DFT results

At the WC level, NbTi2Si2Ge [P2/m] (remark: doubtful: it includes the strain energy of another functional's geometry) shows a ΔEf of -0.50 eV atom⁻¹.
According to PET-OMat-S (machine-learned potential), S4TiZr [I-4m2, No. 119] (+1% biaxial strain in the (110) plane) has a volume per atom of 22.9 Å³ per atom.
According to PBEsol, baddeleyite-type titanium dioxide [P21/c, No. 14] (-0.8% biaxial strain in the (001) plane) has a volume per atom of 9.5 Å³ per atom. As measured, unstrained TiO2 (P21/c) has a volume of 8.68 Å³/atom (diffraction).
At the RPBE level, PbSn [I-4m2, No. 119] shows a N(E) within ~0.2 eV of EF of 0.575 states/eV per atom and a ⟨vF⟩ of 11.63 10⁵ m/s.
At the non-SCC DFTB (tight binding) level, c-boron nitride (-1.2% uniaxial strain along [110]) shows a volume per atom of 6.3 Å³ per atom. When unstrained BN (F-43m) is measured, the volume is 5.91 Å³/atom (diffraction).
At the r2SCAN level, F5FeHg [C2/c, No. 15] shows a maximum site-projected spin moment of 4.250 μB.
According to PBEsol, GeHf2O8Si [I-4, No. 82] (at 3 GPa) has a volume per atom of 9.8 Å³ per atom.
According to HSE06, BaO2STi [P4/mmm, No. 123] has a calculated direct gap Eg,dir of 1.720 eV.
At the HSE06@PBE level, O5Si2Zn [Cmcm, No. 63] shows a calculated direct gap Eg,dir of 6.315 eV.
At the MS2 level, HgSSeZn [P3m1, No. 156] (remark: doubtful: so small a gap may close between the k-points) shows a calculated band-gap energy of 0.05 eV.
At the PBE level, Cl4MgSr [P4/mmm, No. 123] shows a calculated direct gap Eg,dir of 3.234 eV.
At the PBEsol level, AgCl3Li2 [Immm, No. 71] shows a calculated direct gap Eg,dir of 3.508 eV.
According to r2SCAN+rVV10, PbSSeZn [P3m1, No. 156] (remark: doubtful: it includes the strain energy of another functional's geometry) has a ΔEf of -0.60 eV atom⁻¹.
According to SevenNet-l3i5 (machine-learned potential), O6Si2Sn [C2, No. 5] has a volume per atom of 14.8 Å³ per atom.
According to MACE-MPA-0 (machine-learned potential), RuSiV [F-43m, No. 216] (on the lattice of VNiSi) has a min. optical phonon freq. at Γ (imag. as negative) of 323.1 1/cm.
According to MACE-MPA-0 (machine-learned potential), HfTa2WC4 [R3m] has an isotropic shear modulus μ (Hill approximation) of 198.4 GPa, a Hill-averaged Young's modulus of 503.1 GPa, an elastic constant C11 of 612.7 GPa, an elastic constant C12 of 218.5 GPa, an elastic constant C13 of 251.6 GPa and an elastic constant C33 of 579.5 GPa.